DFT results

PBE+D3(BJ) predicts that Ti2CO2 (space group I4/mmm, no. 139) (P = 6 GPa) has a cell parameter a of 3.815 Å, a lattice constant c of 7.806 Å, a theoretical density of 4.086 g/cm3 and an average nearest-neighbor distance of 2.030 Å.

PBEsol gives Zn4S3Se (space group P3m1) (+2% uniaxial strain along [11-20], other dimensions held) an electron effective mass of 0.15 m0.

PBE predicts that ScAlN2 (space group R-3m, no. 166) has an average volume per atom of 10.0 A^3/atom.

PBE+D3(BJ) predicts that LuScCl6 (space group R3, no. 146) has an average volume per atom of 26.8 A^3/atom.

PBEsol gives TiAg3Al8 (space group C222) an average volume per atom of 17.5 A^3/atom.

PBEsol predicts that fcc Ba has an average volume per atom of 58.9 A^3/atom. Measurements on Ba (Im-3m) find a volume of 62.50 Å³/atom (5 K, diffraction).

LDA gives a two-dimensional structure of TaSe2 (uniaxial ε = +1.5% along the shortest lattice translation) (remark: without LO-TO splitting) a top zone-centre optical mode of 258 cm⁻¹.

r2SCAN+rVV10 predicts that CaSn2ZnSe4 (space group P4mm, no. 99) (P = 2 GPa) has a cell parameter a of 5.030 Å, a lattice constant c of 7.768 Å, a theoretical density of 5.567 g/cm3, an average nearest-neighbor distance of 2.705 Å and an average Se-site bond length (first coordination sphere) of 2.734 Å.

PBEsol gives SnSi3 (space group R3m, no. 160) ([11-20] axis strained uniaxially by +1%) an energy difference ΔE with respect to the unstrained lattice of 0.843 meV per atom and a uniaxial stress (tension positive) of 1.123 GPa.

PET-OMAD-S (machine-learned potential) gives In2AlAs3 (space group Cc, no. 9) (+2% biaxial strain parallel to (010), zero out-of-plane strain) an energy difference ΔE with respect to the unstrained lattice of 8.589 meV per atom and an average in-plane stress (σ_xx + σ_yy)/2 (tensile > 0) of 2.502 GPa.

WC predicts that Ruddlesden–Popper Na2La2Ti3O10 has an electron effective mass of 0.57 m0.

PBE predicts that α-PbO2-type GeO2 (space group Pbcn, no. 60) (remark: doubtful) has a reciprocal of the direction-averaged inverse hole effective mass of 0.733 m0.